DFT results

1. TaPt6Ge (P4/mmm): PBEsol C33 332.8 GPa, C44 63.58 GPa, ν (Hill average) 0.369, longitudinal acoustic velocity (polycrystalline average) 4.225 km/s, polycrystalline shear wave velocity 1.925 km/s, Debye characteristic temperature from elastic data 260.3 K
2. Cs2NbO3F (I4mm): LAK (remark: doubtful) conduction-band effective mass 0.50 m_0
3. SrNb2O6 (P-31m): rSCAN formation enthalpy -3.13 eV atom⁻¹
4. BaAg2SiS3Se (P1): r²SCAN0 median of the energy distribution of optical transitions 7.764 eV
5. Bi2CuAgO4 (P-6m2): r2SCAN B_0 104 GPa
6. Pt (Fm-3m): PBEsol C44 78.39 GPa, ν (Hill average) 0.394, longitudinal acoustic velocity (polycrystalline average) 4.190 km/s, polycrystalline shear wave velocity 1.752 km/s, Debye characteristic temperature from elastic data 239.1 K; vs observed: C44 76.5 GPa (fcc), Poisson's ratio 0.39 (298 K), longitudinal speed of sound 4.08 km/s (polycrystal), transverse speed of sound 1.681 km/s (polycrystal, 293 K), Debye temperature 240 K (low-temperature value)
7. C18H14O2Se2 (P-1): rVV10 B_0 15 GPa
8. GaAl2N3 (P3m1): HSE06@PBE theoretical bandgap 4.33 eV; vs observed: GaAl2N3 (alloy, P63mc): band gap 4.87 eV (film, optical transmittance and reflectance)
9. InGe3O6H3 (R3m): PBEsol mean atomic volume 13.8 A^3/atom
10. La2BiScSe6 (Fm-3m), at 1 GPa: PBEsol theoretical bandgap 0.93 eV
11. LiAlSiGeO6 (P2), under biaxial strain of -0.5% in the (010) plane: HSE06 mean atomic volume 13.8 A^3/atom
12. Al2PoTe2 (Imm2): r2SCAN hole effective mass (harmonic mean over directions) 0.588 m_0, G_H 15.66 GPa, VRH-averaged elastic modulus E 38.89 GPa, ν (Hill average) 0.242, longitudinal acoustic velocity (polycrystalline average) 2.995 km/s